| Formula | Space group | Method | Remark | Formation energy per atom [eV atom⁻¹] | expt. |
|---|---|---|---|---|---|
| Ga₂InO₆Sc | P3̄m1, No. 164 | SevenNet-l3i5 (machine-learned potential) | - | -2.2 | - |
| GaN₅Sc₂Y₂ | C2/m, No. 12 | SCAN | doubtful: it includes the strain energy of another functional's geometry | -1.6 | - |
| CuGeSb₂Se₅ | P3m1, No. 156 | PET-OMat-S (machine-learned potential) | doubtful: it includes the strain energy of another functional's geometry | -0.2 | - |
| O₄PdSr₂Zn | P4/mmm, No. 123 | LDA | - | -2.0 | - |
| Ba₂BiO₆Ta | P4/mmm, No. 123 | PBE | doubtful: it includes the strain energy of another functional's geometry | -2.3 | - |
| Ge₂NbSc | Pmn2₁, No. 31 | PBE | - | -0.6 | - |
| PdTe₂ (palladium ditelluride) | Pa3̄, No. 205 | RPBE | doubtful: it includes the strain energy of another functional's geometry | -0.3 | PdTe2 (P-3m1): formation enthalpy = -75.75 kJ/mol (298.15 K, solution calorimetry) |
| CoNi₃Si₄ | Pm, No. 6 | PBE | - | -0.5 | - |
| MgZn3SnO6 | R3m | SevenNet-l3i5 (machine-learned potential) | - | -1.6 | - |
| HfO₆SnSr₂ | C2/m, No. 12 | PBE | - | -2.8 | - |
| Pb2CaI6 | P3m1 | SevenNet-l3i5+D3(BJ) (machine-learned potential) | - | -1.3 | - |
| MgO₄Sn₃ | P4mm, No. 99 | MACE-MPA-0 (machine-learned potential) | doubtful: it includes the strain energy of another functional's geometry | -1.7 | - |
| GeNi₈Si₇ | R3, No. 146 | SevenNet-l3i5 (machine-learned potential) | - | -0.4 | - |
| NbO2 | I41/a | AM05 | doubtful: it includes the strain energy of another functional's geometry | -2.5 | NbO2 (α, I41/a): formation enthalpy = -795.3 kJ/mol (298 K) |
| Hf₂O₈TiZr | Pmm2, No. 25 | PBEsol | - | -3.4 | - |
| hexagonal InNi₂ | - | PBE | - | 0.0 | - |
| Cd₂SSe | P4/nmm, No. 129 | TPSS | doubtful: it includes the strain energy of another functional's geometry | -0.5 | - |
| GeO₂ (germanium dioxide) | I4̄m2, No. 119 | r²SCAN+D3(BJ) | doubtful: it includes the strain energy of another functional's geometry | -1.8 | GeO2 (phase not stated): formation enthalpy = -558 kJ/mol, or -1.93 eV/atom (298 K) |
| N₄Si₂Zr | Pm, No. 6 | WC | doubtful: it includes the strain energy of another functional's geometry | -1.3 | - |
| 2H-silicon carbide | P6₃mc, No. 186 | PET-OMat-S (machine-learned potential) | - | -0.3 | SiC (F-43m): formation enthalpy = -73.1 kJ/mol (give or take 0.033, at 298 K) |
| FHfN | F4̄3m, No. 216 | vdW-DF-C09 | - | -2.7 | - |
| Se₄Y₂Zn | Fd3̄m, No. 227 | PBE | doubtful: it includes the strain energy of another functional's geometry | -1.5 | - |
| Mn₂P₄Sb | Pnma, No. 62 | PBE | - | -0.1 | - |
| Al₃In₃P₂Sb₄ | P3m1, No. 156 | r2SCAN | - | -0.3 | - |
| F₈K₂Mn₂Sr | R3̄m, No. 166 | PBE+U | - | -3.2 | - |
| In₄N₆SiZn | Cm, No. 8 | rSCAN | doubtful: it includes the strain energy of another functional's geometry | -0.3 | - |
| alpha-cadmium sulfate | - | SevenNet-l3i5 (machine-learned potential) | - | -1.4 | formation enthalpy = -935 kJ/mol (298 K) |
| SnPtS2Se2 | P2/m | PBEsol | doubtful: it includes the strain energy of another functional's geometry | -0.4 | - |
| MgCo2O3 | Cmc21 | r2SCAN | doubtful: it includes the strain energy of another functional's geometry | -1.6 | - |
| As₂HfP₂Zr | Pm, No. 6 | SCAN | doubtful: it includes the strain energy of another functional's geometry | -0.9 | - |
| CaGeO₆ScSr | F4̄3m, No. 216 | PBEsol | - | -2.7 | - |
| AlAs₂In₂Sb | P3m1, No. 156 | PET-OMat-S (machine-learned potential) | - | -0.2 | - |